First-principles data

We ran GGA-PBEsol on Fe2Ga [Cmmm] and found that its theoretical density is 8.481 g/cm3, its ⟨d_NN⟩ is 2.389 Å, its unit-cell edge length a is 4.044 Å, its cell parameter along the b axis is 7.012 Å, its length of lattice vector c is 2.505 Å and its mean Ga-site bond distance (CN = 14) is 2.630 Å. We ran GGA-PBEsol on TlGeBrI2 [Cm] and found that its theoretical density is 5.221 g/cm3, its ⟨d_NN⟩ is 2.762 Å, its unit-cell edge length a is 8.701 Å, its cell parameter along the b axis is 8.131 Å, its length of lattice vector c is 5.500 Å and its lattice angle β of the conventional cell is 93.35 deg. When ZrHfS4 [P4/mmm] is calculated with GGA-PBEsol, the theoretical density is 5.623 g/cm3, the ⟨d_NN⟩ is 2.667 Å, the unit-cell edge length a is 4.364 Å, the length of lattice vector c is 6.171 Å and the mean S-site bond distance (CN = 4) is 2.672 Å. We ran r²SCAN on AcI3 [P63/m] and found that its theoretical density is 5.835 g/cm3, its ⟨d_NN⟩ is 3.431 Å, its unit-cell edge length a is 8.996 Å, its length of lattice vector c is 4.936 Å and its mean I-site bond distance (CN = 3) is 3.476 Å. We ran GGA-PBEsol on MnNiSbI [P3m1] and found that its theoretical density is 7.467 g/cm3, its ⟨d_NN⟩ is 2.629 Å, its unit-cell edge length a is 3.969 Å, its length of lattice vector c is 5.907 Å and its mean Mn-site bond distance (CN = 8) is 2.815 Å. We ran PBE+D3(BJ) on ZnSnO2 [Imma] and found that its theoretical density is 5.337 g/cm3, its ⟨d_NN⟩ is 2.076 Å, its unit-cell edge length a is 5.509 Å, its cell parameter along the b axis is 5.585 Å, its length of lattice vector c is 8.741 Å and its mean Zn-site bond distance (CN = 4) is 2.022 Å. We ran LDA on TiGeO4 [Cmmm] and found that its theoretical density is 5.269 g/cm3, its ⟨d_NN⟩ is 1.897 Å, its unit-cell edge length a is 6.347 Å, its cell parameter along the b axis is 6.371 Å, its length of lattice vector c is 2.876 Å and its mean Ti-site bond distance (CN = 6) is 1.934 Å. When ScY3O6 [P-3m1] is calculated with GGA-PBEsol, the theoretical density is 4.710 g/cm3, the ⟨d_NN⟩ is 2.187 Å, the unit-cell edge length a is 3.627 Å, the length of lattice vector c is 12.62 Å and the d_avg (Y site to first-shell neighbours) is 2.211 Å. When VSeO4 [P21/c] (spins alternating (010) planes) is calculated with r²SCAN, the theoretical density is 4.157 g/cm3. When Ge3HfSn2O9 [P4mm] is calculated with rVV10, the theoretical density is 6.181 g/cm3, the ⟨d_NN⟩ is 2.087 Å, the unit-cell edge length a is 4.057 Å, the length of lattice vector c is 12.69 Å and the d_avg (Sn site to first-shell neighbours) is 1.971 Å. When WHf2ReS5Se3 [Pm] is calculated with r²SCAN+D3(BJ), the theoretical density is 7.511 g/cm3, the ⟨d_NN⟩ is 2.469 Å, the unit-cell edge length a is 5.892 Å, the cell parameter along the b axis is 3.339 Å, the length of lattice vector c is 12.64 Å and the lattice angle β of the conventional cell is 91.09 deg. We ran GGA-PBEsol on PdCo2Si6 [Immm] and found that its theoretical density is 5.384 g/cm3, its ⟨d_NN⟩ is 2.322 Å, its unit-cell edge length a is 3.796 Å, its cell parameter along the b axis is 5.615 Å, its length of lattice vector c is 11.37 Å and its mean Pd-site bond distance (CN = 8) is 2.463 Å. We ran GGA-PBE on ScBi3O6 [R3] and found that its theoretical density is 8.120 g/cm3, its ⟨d_NN⟩ is 2.209 Å, its unit-cell edge length a is 6.012 Å, its length of lattice vector c is 15.05 Å and its mean Bi-site bond distance (CN = 6) is 2.413 Å. We ran GGA-PBEsol on NbW2 [Fmmm] and found that its theoretical density is 15.74 g/cm3, its ⟨d_NN⟩ is 2.725 Å, its unit-cell edge length a is 3.183 Å, its cell parameter along the b axis is 4.500 Å, its length of lattice vector c is 13.57 Å and its mean Nb-site bond distance (CN = 8) is 2.775 Å. When MgCoAsCl [P3m1] is calculated with GGA-PBEsol, the theoretical density is 3.947 g/cm3, the ⟨d_NN⟩ is 2.308 Å, the unit-cell edge length a is 3.627 Å, the length of lattice vector c is 7.150 Å and the d_avg (Co site to first-shell neighbours) is 2.241 Å. We ran GGA-PBE on YMnSe3 [P6_3/mmc] and found that its theoretical density is 4.903 g/cm3, its ⟨d_NN⟩ is 2.586 Å, its unit-cell edge length a is 4.361 Å, its length of lattice vector c is 15.66 Å and its d_avg (Se site to first-shell neighbours) is 2.514 Å. When beta-brass (CuZn) [Pm-3m] is calculated with GGA-PBEsol, the theoretical density is 8.722 g/cm3, the ⟨d_NN⟩ is 2.517 Å, the unit-cell edge length a is 2.906 Å and the mean Cu-site bond distance (CN = 8) is 2.517 Å. Experimentally, it has a density of 8.32 g/cm³ (zhanghengite, calculated from X-ray cell) and a = 2.948 Å (β, CsCl type). We ran GGA-PBE on PdFe2 [Fmmm] and found that its theoretical density is 9.105 g/cm3, its ⟨d_NN⟩ is 2.616 Å, its cell parameter along the b axis is 3.750 Å and its mean Pd-site bond distance (CN = 8) is 2.667 Å. We ran GGA-PBEsol on SnGe3O8 [R-3] and found that its theoretical density is 6.902 g/cm3, its ⟨d_NN⟩ is 1.910 Å, its unit-cell edge length a is 6.979 Å, its length of lattice vector c is 7.950 Å and its mean Ge-site bond distance (CN = 6) is 1.926 Å. When GeTi2O6 [C222] is calculated with r²SCAN, the theoretical density is 2.592 g/cm3, the ⟨d_NN⟩ is 1.770 Å, the unit-cell edge length a is 5.667 Å, the cell parameter along the b axis is 9.682 Å, the length of lattice vector c is 6.174 Å and the mean Ti-site bond distance (CN = 4) is 1.808 Å. We ran GGA-PBEsol on dibarium silicide [Fm-3m] ((001)-plane biaxial strain: +1.5%) and found that its theoretical density is 4.091 g/cm3, its ⟨d_NN⟩ is 3.418 Å, its smallest first-neighbour distance of barium is 3.418 Å, its longest Ba–neighbour distance in the first coordination sphere is 3.418 Å and its strain along the (001) plane normal is -0.718 %. We ran GGA-PBE on NiPd [P-6m2] and found that its theoretical density is 10.23 g/cm3, its ⟨d_NN⟩ is 2.631 Å, its unit-cell edge length a is 2.703 Å, its length of lattice vector c is 4.236 Å and its mean Pd-site bond distance (CN = 12) is 2.667 Å. When InGaAl2Sb4 [P3m1] (P3m1 configuration, 30% heteroatomic pairs) is calculated with GGA-PBEsol, the theoretical density is 4.949 g/cm3, the ⟨d_NN⟩ is 2.685 Å, the unit-cell edge length a is 4.404 Å and the length of lattice vector c is 28.99 Å. We ran GGA-PBEsol on antiperovskite Sr3PbO and found that its theoretical density is 6.002 g/cm3, its ⟨d_NN⟩ is 2.774 Å, its unit-cell edge length a is 5.123 Å and its mean Sr-site bond distance (CN = 2) is 2.562 Å. In experiments on it, a = 5.15 Å (diffraction).